DFT results

monoclinic H2 K1 O3 P1 S1 in Cm was studied in GGA-PBEsol, where its low-frequency dielectric constant equals 7.
hexagonal WN2 (tungsten dinitride) in P-6m2 (uniaxial strain ∥ [1-100]: -1%) was studied in GGA-PBE, where its low-frequency dielectric constant equals 14.
tetragonal ZnCl2 (zinc chloride) in I-42d was studied in PBE+D3(BJ), where its low-frequency dielectric constant equals 6.
Within r2SCAN+D3(BJ), monoclinic As3 P1 S12 Zr2 in Pm (shear strain of +1.5% between the [001] and [010] directions) is found to have a low-frequency dielectric constant of 11.
Measurements on unstrained NaNO2 (Imm2) find a static permittivity of 8. Within GGA-PBEsol, ferroelectric sodium nitrite (uniaxial strain ∥ [001]: -0.8%) is found to have a low-frequency dielectric constant of 5.
As measured, unstrained KO3Br (R3m) has a static permittivity of 7.3 (298 K, at 2 MHz). Within GGA-PBE, KO3Br in R3m (+0.8% uniaxial strain along [1-100]) is found to have a low-frequency dielectric constant of 7.
alpha-beryllium sulfate was studied in GGA-PBEsol, where its low-frequency dielectric constant equals 4.
Experiment gives unstrained AlAs (zincblende, F-43m) a static permittivity of 10.1 (300 K). Within LDA, WZ aluminum arsenide (shear strain of +3% between the [0001] and [11-20] directions) is found to have a low-frequency dielectric constant of 11.
YSc2InN4 in R-3m (-3.6% uniaxial strain along [0001], other dimensions held) was studied in GGA-PBEsol, where its low-frequency dielectric constant equals 44.
Experimentally, BaTiO3 (R3m) has a static permittivity of 500 (trigonal, 173 to 203 K, approximate, below 1e8 Hz). rhombohedral barium titanate was studied in GGA-PBEsol, where its low-frequency dielectric constant equals 49.
tetragonal ordered ZnS0.5Se0.5 in P-4m2 (-1% biaxial strain parallel to (001)) was studied in GGA-PBE, where its low-frequency dielectric constant equals 10.
Experimentally, unstrained GaN (zincblende, F-43m) has a static permittivity of 9.3. Within GGA-PBE, zincblende gallium nitride (biaxially strained by +1.5% in the (001) plane, cell otherwise fixed) is found to have a low-frequency dielectric constant of 12.
As measured, unstrained Cl1 F1 Sr1 (P4/nmm) has a static permittivity of 7 (along c). Within GGA-PBE, tetragonal Cl1 F1 Sr1 in P4/nmm (in the SrFBr lattice) is found to have a low-frequency dielectric constant of 14.
In the lab, unstrained ZnSe (F-43m) shows a static permittivity of 9.2 (300 K). ZnSe (zinc selenide) (-1% biaxial strain parallel to (001)) was studied in GGA-PBE (remark: doubtful), where its low-frequency dielectric constant equals 11.
2H-silver aluminate (+4.5% biaxial strain parallel to (0001)) was studied in GGA-PBEsol, where its low-frequency dielectric constant equals 11.
As measured, unstrained ZrO2 (tetragonal, P42/nmc) has a static permittivity of 26 (ceramic, 298 K, at 100 kHz). Within GGA-PBEsol, tetragonal zirconia (uniaxial strain ∥ [100]: -0.8%) is found to have a low-frequency dielectric constant of 50.
Measurements on unstrained SnO2 (cassiterite, P42/mnm) find a static permittivity of 14 (natural mineral, dielectric-liquid separation method). Within GGA-PBEsol, anatase-type tin dioxide (-3% uniaxial deformation along [110], cell otherwise fixed) is found to have a low-frequency dielectric constant of 9.
Within PBE+D3(BJ), trigonal Br1 P1 Ti1 in P3m1 (-1% biaxial strain parallel to (0001)) (remark: doubtful) is found to have a low-frequency dielectric constant of 29.
Experiment gives unstrained SiO2 (amorphous, vitreous silica) a static permittivity of 3.8 (293 K). Within GGA-PBEsol, orthorhombic tridymite (silica) in C2221 (uniaxial strain ∥ [010]: +4.5%) is found to have a low-frequency dielectric constant of 4.
Within GGA-PBEsol, hexagonal indium aluminum oxide InAlO3 in P63/mmc (uniaxial strain ∥ [0001]: +0.5%) is found to have a low-frequency dielectric constant of 10.
Experimentally, Hf0.5Zr0.5O2 (alloy, mixed orthorhombic/tetragonal) has a static permittivity of 36 (298 K, 10 nm ALD film, oxygen-rich (10 s ozone dose), 1 kHz, zero bias, small-signal capacitance). Within GGA-PBEsol, tetragonal ordered Hf0.5Zr0.5O2 in P-4m2 (uniaxial strain ∥ [110]: +0.8%) is found to have a low-frequency dielectric constant of 62.
rhombohedral lithium silver fluoride LiAgF2 in R-3m was studied in GGA-PBE, where its low-frequency dielectric constant equals 9.
Within GGA-PBE, tetragonal ordered CsBr0.5I0.5 in P4/mmm is found to have a low-frequency dielectric constant of 10.
InScN2 in P3m1 (+2% uniaxial strain along [1-100]) was studied in GGA-PBEsol, where its low-frequency dielectric constant equals 13.
Within GGA-PBEsol, rhombohedral bismuth aluminum sulfide BiAlS3 in R3c is found to have a low-frequency dielectric constant of 31.
Within GGA-PBE, rhombohedral ZnSnO3 (zinc metastannate) in R3c (+1% biaxial strain parallel to (0001)) (remark: doubtful) is found to have a low-frequency dielectric constant of 19.
As measured, AgCl (Fm-3m) has a static permittivity of 11.2 (298 K). rocksalt silver chloride in Fm-3m was studied in LDA, where its low-frequency dielectric constant equals 11.
monoclinic Cs2 F2 Ga1 H4 Li1 in C2/m (uniaxial strain ∥ [001]: +1%) was studied in GGA-PBEsol, where its low-frequency dielectric constant equals 9.
Within PBE+D3(BJ), hexagonal WS2 (tungsten disulfide) in P63/mmc (uniaxial strain ∥ [11-20]: +2%) is found to have a low-frequency dielectric constant of 12.
rhombohedral Ba2 Cl1 Cu1 O2 in R-3m (+2% biaxial strain parallel to (0001)) was studied in GGA-PBEsol, where its low-frequency dielectric constant equals 9.
orthorhombic ordered AlP0.25As0.75 in Pmm2 was studied in GGA-PBEsol (remark: doubtful), where its low-frequency dielectric constant equals 11.
As measured, unstrained C (diamond, Fd-3m) has a static permittivity of 5.7 (dc). Within r²SCAN, C in Fd-3m (-1.5% biaxial strain in the (001) plane, other dimensions held) is found to have a low-frequency dielectric constant of 6.